intermetallic Zr2Mo3Ir (R-3m); GGA-PBEsol (remark: without LO-TO splitting); top zone-centre optical mode 308 1/cm
intermetallic Mg4PdAl (I422); r²SCAN; 300 K lattice-scattering resistivity in the basal plane 8.220 micro-ohm cm; 300 K lattice-scattering resistivity along c 8.488 micro-ohm cm; λe-ph 0.262; electron mean free path λ (300 K) 17.88 nm
Sc2HfNbO (P4/mmm); GGA-PBEsol; minimum optical phonon frequency ω_min at the Γ point (imaginary modes negative) 125.5 1/cm
Al2GeO5 (Cmcm); PET-MAD-S 1.6+D3(BJ) (machine-learned potential) (remark: without LO-TO splitting); top zone-centre optical mode 919 1/cm
intermetallic Ti2IrAl5 (C222); PBEsol+DMFT; largest long-lived d-shell local moment in the paramagnetic state 0.138 μ_B; maximum instantaneous local moment of a d shell 1.627 μ_B; effective mass enhancement 1.095
As2Ba2Ca2O (I4/mmm); r2SCAN0; computed Eg (direct) 1.995 eV
ScAg (Cmcm); GGA-PBEsol; minimum optical phonon frequency ω_min at the Γ point (imaginary modes negative) 88.60 1/cm
HfRuIrGa (F-43m); r²SCAN; formation energy -0.88 eV atom⁻¹
SiTe8V4 (F-43m); PET-OMat-S (machine-learned potential); longitudinal sound speed in the polycrystalline material 3.313 km s⁻¹; transverse acoustic velocity vT in polycrystalline form 1.952 km s⁻¹; Debye characteristic temperature from elastic data 218.7 K
ZrSn2S2Se4 (P3m1); DFT-LDA; CBM effective mass 0.47 m_e
calcium oxide CaO (P6_3/mmc), biaxially strained by +1.5% in the (0001) plane, cell otherwise fixed; HISS; computed Eg (direct) 5.813 eV [expt.: unstrained CaO (Fm-3m): smallest direct gap = 7.08 eV (assigned to Γ though others put the least direct gap at X, at an unstated temperature)]
potassium aluminum molybdenum oxide KAlMo2O8 (P-3m1); GGA-PBEsol; atomic volume 15.8 Å^3/atom
intermetallic Ba2Sr2ZnCd (Amm2); PET-MAD-S 1.6 (machine-learned potential); transverse acoustic velocity vT in polycrystalline form 1.553 km s⁻¹; Debye characteristic temperature from elastic data 147.4 K
SrZnC2O6 (R-3), -0.75% biaxial strain in the (10-10) plane; GGA-PBEsol; static dielectric constant 12.3
AlGaIn2P2Sb2 (Cm); GGA-PBEsol; atomic volume 26.8 Å^3/atom
BC2Zr6 (P-31m), fixed Zr6C2N cell; GGA-PBEsol; 300 K lattice-scattering resistivity in the basal plane 36.78 micro-ohm cm; 300 K lattice-scattering resistivity along c 58.67 micro-ohm cm; λe-ph 0.356; electron mean free path λ (300 K) 3.861 nm
BN (Fmm2), +4.5% shear strain between [001] and [100]; B3LYP; computed Eg (direct) 6.295 eV [expt.: BN (hexagonal (layered), P63/mmc): smallest direct gap = 6.42 eV (film, 300 K, photocurrent excitation spectroscopy)]
cesium platinum sulfide Cs2PtS2 (Immm); GGA-PBEsol; formation energy -0.98 eV atom⁻¹
As2In5N2P (R3m), biaxial ε∥ = +0.8%, (0001) plane; GGA-PBEsol; atomic volume 22.3 Å^3/atom
Cd2SeTe3Zn2 (R3m); B3PW91; computed Eg (direct) 1.656 eV
indium aluminum sulfide InAl2S3 (C2/m); rVV10; CBM effective mass 0.36 m_e
intermetallic PtPd (P6_3/mmc), fixed PtAu cell; r²SCAN; ⟨dNN⟩ 2.810 Å; ⟨d⟩ from the Pd site to its 12 NNs 2.849 Å
PdCo8 (I4/mmm), +3% biaxial strain in the (001) plane; r²SCAN; minimum optical phonon frequency ω_min at the Γ point (imaginary modes negative) 131.4 1/cm
intermetallic TaRh (Pnma); LDA (VWN); D(E) averaged from about 0.2 eV below to about 0.2 eV above EF 0.567 states/eV per atom